Calculated properties

With DFT-PBEsol, we obtain for orthorhombic Ga$_5$SbAs$_6$ (Pmm2) a D(E) averaged from about 0.4 eV below to about 0.4 eV above E$_F$ of 0.205 states/eV per atom. With DFT-PBEsol, we obtain for C15 Au$_2$Pb a cell volume per atom of 21.0 Å^3/atom. In experiments on Au2Pb (Fd-3m), the volume is 20.75 Å³/atom (diffraction). Calculations on orthorhombic Ga$_2$AlN$_3$ (Imm2) (+2% uniaxial strain along [010]) with DFT-r2SCAN yield a hole effective mass (harmonic mean over directions) of 0.599 m₀, an energy difference ΔE with respect to the unstrained lattice of 4.101 meV/atom and a uniaxial stress σ (positive in tension) of 5.886 GPa. Calculations on HfAu2 (I4/mmm) with DFT-PBE yield a density of 16.90 g/cm³, a mean nearest-neighbor separation of 2.920 Å, a unit-cell parameter a of 3.578 Å, a c of 8.791 Å and a mean distance between the hafnium site and the 10 closest atoms of 2.926 Å. In the lab, it shows a = 3.52 Å (MoSi2 type). With DFT-PBEsol, we obtain for monoclinic IrNi$_7$Si$_8$ (Cm) a unit-cell parameter a of 10.36 Å, a b-axis length of 6.667 Å, a c of 5.655 Å, a density of 7.036 g/cm³, a mean nearest-neighbor separation of 2.286 Å and a lattice angle β of the conventional cell of 90.10 °. Calculations on cubic Ga$_3$InSb$_4$ (P$\bar{4}$3m) with PBE+D3 yield an E$_f$ of -0.15 eV atom⁻¹. With DFT-PBEsol, we obtain for Ti2MoNiSi4 (Pm) (+4.5% shear strain between [010] and [001]) a mean nearest-neighbor separation of 2.346 Å, a minimum distance from Ti to its nearest neighbors of 2.452 Å and a d$_{max}$ from Ti to its first coordination shell of 2.794 Å. Calculations on YSc2N3 (Cmcm) with DFT-r2SCAN (remark: doubtful) yield a static dielectric constant ε$_0$ of 86.9.